Sr₄PdAu₃ (space group Pmm2, #25), +0.75% uniaxial strain along [001]; r²SCAN; lattice constant a 4.309 angstrom; length of lattice vector b 4.656 angstrom; unit-cell edge length c 11.61 angstrom; crystallographic density Dx 7.471 g cm⁻³; average nearest-neighbor distance 3.075 angstrom; shortest Au nearest-neighbour distance 2.875 angstrom
MgAu₂F₁₂ (space group P4̄m2, #115), at 1.5 GPa; r²SCAN+D3(BJ); lattice constant a 5.851 angstrom; unit-cell edge length c 6.261 angstrom; crystallographic density Dx 5.007 g cm⁻³; average nearest-neighbor distance 1.941 angstrom; shortest F nearest-neighbour distance 1.899 angstrom; longest F bond length in the first coordination shell 1.929 angstrom
Ni₅Cu₂Au₂ (space group Immm, #71), -1% biaxial strain in the (001) plane; GGA-PBEsol; lattice constant a 3.566 angstrom; length of lattice vector b 7.652 angstrom; unit-cell edge length c 7.899 angstrom; crystallographic density Dx 12.55 g cm⁻³; average nearest-neighbor distance 2.487 angstrom; shortest Ni nearest-neighbour distance 2.458 angstrom
CaLaPt₂Ni₆B₂ (space group P6/mmm, #191), +2% biaxial strain in the (0001) plane; r²SCAN; lattice constant a 5.259 angstrom; unit-cell edge length c 6.941 angstrom; crystallographic density Dx 9.417 g cm⁻³; average nearest-neighbor distance 2.277 angstrom; shortest La nearest-neighbour distance 3.036 angstrom; longest La bond length in the first coordination shell 3.036 angstrom
Hf₃Mo₂C₂N₃ (space group R3m, #160), at 5 GPa; r²SCAN; lattice constant a 3.212 angstrom; unit-cell edge length c 37.77 angstrom; crystallographic density Dx 11.71 g cm⁻³; average nearest-neighbor distance 2.186 angstrom; shortest N nearest-neighbour distance 2.182 angstrom; longest N bond length in the first coordination shell 2.447 angstrom
Fe₃CoPt₄ (space group P4/mmm, #123); GGA-PBEsol; lattice constant a 2.675 angstrom; unit-cell edge length c 14.85 angstrom; crystallographic density Dx 15.73 g cm⁻³; average nearest-neighbor distance 2.644 angstrom
Pt₆AgAu (space group P4/mmm, #123), -1.5% biaxial strain in the (001) plane; r²SCAN; lattice constant a 3.927 angstrom; unit-cell edge length c 8.092 angstrom; crystallographic density Dx 19.64 g cm⁻³; average nearest-neighbor distance 2.777 angstrom; shortest Pt nearest-neighbour distance 2.777 angstrom; longest Pt bond length in the first coordination shell 2.829 angstrom
SrPt₂SnGe (space group P4/nmm, #129); r²SCAN; lattice constant a 4.528 angstrom; unit-cell edge length c 10.35 angstrom; crystallographic density Dx 10.47 g cm⁻³; average nearest-neighbor distance 2.715 angstrom
Y₄GaScN₆ (space group C2/m, #12); HSE06; lattice constant a 5.849 angstrom; length of lattice vector b 9.950 angstrom; unit-cell edge length c 5.849 angstrom; crystallographic density Dx 5.785 g cm⁻³; average nearest-neighbor distance 2.293 angstrom; lattice parameter β (conventional cell) 110.8 °
sulfur (space group C2/c, #15), at 1.5 GPa; HSE06+D3; lattice constant a 5.298 angstrom; length of lattice vector b 7.596 angstrom; unit-cell edge length c 5.107 angstrom; crystallographic density Dx 2.278 g cm⁻³; average nearest-neighbor distance 1.970 angstrom; shortest S nearest-neighbour distance 1.970 angstrom; vs observed: S (C2/c): a = 12.533, b = 10.275 Å (single crystal, 163 K, single-crystal X-ray diffraction, on the paper's own axes); S (S10, C2/c) at ambient pressure: density = 2.103 g/cm³ (163 K)
Au₂Al₂S₃Te (space group C2, #5); HSE06 (remark: doubtful: two programs disagree under PBEsol); lattice constant a 12.12 angstrom; average Au-site bond length (4 nearest neighbors) 2.658 angstrom
Ag₃CuS₂ (space group I4₁/a, #88), -0.8% biaxial strain in the (001) plane; r²SCAN; lattice constant a 9.129 angstrom; unit-cell edge length c 10.98 angstrom; crystallographic density Dx 6.549 g cm⁻³; average nearest-neighbor distance 2.335 angstrom; shortest Ag nearest-neighbour distance 2.440 angstrom; longest Ag bond length in the first coordination shell 2.826 angstrom; vs observed: unstrained Ag3CuS2 (jalpaite, I41/amd): density = 6.76 g/cm³
Ti2Pt3S3Se7 (space group P3m1), at 4 GPa; r²SCAN+D3(BJ); lattice constant a 3.584 angstrom; unit-cell edge length c 25.84 angstrom; crystallographic density Dx 7.686 g cm⁻³; average nearest-neighbor distance 2.467 angstrom; shortest Ti nearest-neighbour distance 2.443 angstrom; longest Ti bond length in the first coordination shell 2.559 angstrom
AgCuPS₄ (space group I4̄, #82); GGA-PBEsol; lattice constant a 5.827 angstrom; unit-cell edge length c 8.631 angstrom; crystallographic density Dx 3.747 g cm⁻³; average nearest-neighbor distance 2.147 angstrom
Ba2FeCu3Ga10 (space group Cm), at 2.5 GPa; r²SCAN; lattice constant a 10.81 angstrom; length of lattice vector b 7.017 angstrom; unit-cell edge length c 8.185 angstrom; crystallographic density Dx 7.031 g cm⁻³; average nearest-neighbor distance 2.506 angstrom; shortest Cu nearest-neighbour distance 2.333 angstrom
MgHf4TiNi6 (space group Imm2), +1% biaxial strain in the (001) plane; r²SCAN; lattice constant a 4.417 angstrom; length of lattice vector b 6.340 angstrom; unit-cell edge length c 13.10 angstrom; crystallographic density Dx 10.31 g cm⁻³; average nearest-neighbor distance 2.591 angstrom; shortest Ni nearest-neighbour distance 2.512 angstrom
Co₆N (space group P3̄1m, #162), spins alternating (0001) planes; GGA-PBEsol; lattice constant a 4.309 angstrom; unit-cell edge length c 4.180 angstrom; crystallographic density Dx 9.082 g cm⁻³; average nearest-neighbor distance 1.827 angstrom
antiperovskite tetramanganese nitride; r²SCAN; lattice constant a 3.984 angstrom; crystallographic density Dx 6.140 g cm⁻³; average nearest-neighbor distance 2.157 angstrom; vs observed: a = 3.871 Å (perovskite, 293 K), density = 6.789 g/cm³ (X-ray density)
Au₃Ag (space group Pmm2, #25); r²SCAN; lattice constant a 2.876 angstrom; length of lattice vector b 4.830 angstrom; unit-cell edge length c 5.040 angstrom; crystallographic density Dx 16.58 g cm⁻³; average nearest-neighbor distance 2.876 angstrom
HfNbCoSi2 (space group C2/m), +3% biaxial strain in the (010) plane; r²SCAN; lattice constant a 9.912 angstrom; length of lattice vector b 3.704 angstrom; unit-cell edge length c 9.466 angstrom; crystallographic density Dx 8.479 g cm⁻³; average nearest-neighbor distance 2.419 angstrom; shortest Si nearest-neighbour distance 2.203 angstrom
GePbC₂ (space group P3m1, #156), at 2 GPa; r²SCAN+rVV10; lattice constant a 3.269 angstrom; unit-cell edge length c 25.80 angstrom; crystallographic density Dx 8.454 g cm⁻³; average nearest-neighbor distance 1.996 angstrom; shortest C nearest-neighbour distance 1.521 angstrom; longest C bond length in the first coordination shell 2.291 angstrom
Sr2Fe2O5 (space group Pbcm), +1.6% uniaxial strain along [010]; r²SCAN; lattice constant a 5.472 angstrom; length of lattice vector b 11.35 angstrom; unit-cell edge length c 15.76 angstrom; crystallographic density Dx 4.979 g cm⁻³; average nearest-neighbor distance 2.036 angstrom; shortest O nearest-neighbour distance 1.865 angstrom; vs observed: Sr2Fe2O5 (Pbcm): a = 5.523 Å (single crystal, 100 K, single-crystal synchrotron X-ray diffraction, on the paper's own axes)
SrTe₃ (space group P4̄2₁m, #113), at 0.5 GPa; HSE06; lattice constant a 7.833 angstrom; unit-cell edge length c 4.254 angstrom; crystallographic density Dx 5.985 g cm⁻³; average nearest-neighbor distance 2.966 angstrom; shortest Sr nearest-neighbour distance 3.513 angstrom; longest Sr bond length in the first coordination shell 4.254 angstrom
LaTeO (space group Cmce), +1% biaxial strain in the (001) plane; r²SCAN; lattice constant a 14.26 angstrom; length of lattice vector b 6.421 angstrom; unit-cell edge length c 6.301 angstrom; crystallographic density Dx 6.506 g cm⁻³; average nearest-neighbor distance 2.558 angstrom; shortest O nearest-neighbour distance 2.438 angstrom
Sc₂SbSe (space group R3̄m, #166); GGA-PBEsol; lattice constant a 3.940 angstrom; unit-cell edge length c 19.59 angstrom; crystallographic density Dx 5.497 g cm⁻³; average nearest-neighbor distance 2.768 angstrom
AgPtCuAl5 (space group P4mm), -0.75% uniaxial strain along [001]; r²SCAN; lattice constant a 2.835 angstrom; unit-cell edge length c 14.88 angstrom; crystallographic density Dx 6.962 g cm⁻³; average nearest-neighbor distance 2.670 angstrom; shortest Pt nearest-neighbour distance 2.642 angstrom; longest Pt bond length in the first coordination shell 2.835 angstrom
K₄AuCuAsP (space group Cm, #8), at 1 GPa; HSE06; lattice constant a 7.525 angstrom; length of lattice vector b 9.828 angstrom; unit-cell edge length c 5.881 angstrom; crystallographic density Dx 3.993 g cm⁻³; average nearest-neighbor distance 2.819 angstrom; shortest K nearest-neighbour distance 3.322 angstrom
zircon scandium vanadate; HSE06; lattice constant a 6.789 angstrom; unit-cell edge length c 6.110 angstrom; crystallographic density Dx 3.771 g cm⁻³; average nearest-neighbor distance 1.768 angstrom; shortest V nearest-neighbour distance 1.694 angstrom; longest V bond length in the first coordination shell 1.694 angstrom; vs observed: a = 6.779, c = 6.135 Å (zircon, 300 K, neutron powder diffraction), density = 3600 kg/m³
MgPb4SSe4 (space group I4/m), at 1.5 GPa; HSE06; lattice constant a 9.367 angstrom; unit-cell edge length c 6.033 angstrom; crystallographic density Dx 7.535 g cm⁻³; average nearest-neighbor distance 2.798 angstrom; shortest Pb nearest-neighbour distance 2.878 angstrom; longest Pb bond length in the first coordination shell 3.202 angstrom
MgMnTeO₆ (space group P312, #149), at 2 GPa; GGA-PBEsol (remark: not the ground state); lattice constant a 4.957 angstrom; unit-cell edge length c 4.485 angstrom; crystallographic density Dx 5.270 g cm⁻³; average nearest-neighbor distance 1.920 angstrom; shortest Mg nearest-neighbour distance 2.130 angstrom; longest Mg bond length in the first coordination shell 2.130 angstrom
BaAgBi (space group P63/mmc), -3% biaxial strain in the (11-20) plane; GGA-PBEsol; lattice constant a 4.835 angstrom; unit-cell edge length c 8.848 angstrom; crystallographic density Dx 8.222 g cm⁻³; average nearest-neighbor distance 3.027 angstrom; shortest Ba nearest-neighbour distance 3.498 angstrom; longest Ba bond length in the first coordination shell 3.635 angstrom; vs observed: unstrained BaAgBi (P63/mmc): a = 4.949, c = 9.132 Å (powder XRD)
Cd₆S₅Te (space group R3, #146), -0.5% uniaxial strain along [1-100]; HSE06; lattice constant a 7.331 angstrom; unit-cell edge length c 20.77 angstrom; crystallographic density Dx 4.941 g cm⁻³; average nearest-neighbor distance 2.572 angstrom; shortest Cd nearest-neighbour distance 2.534 angstrom; longest Cd bond length in the first coordination shell 2.788 angstrom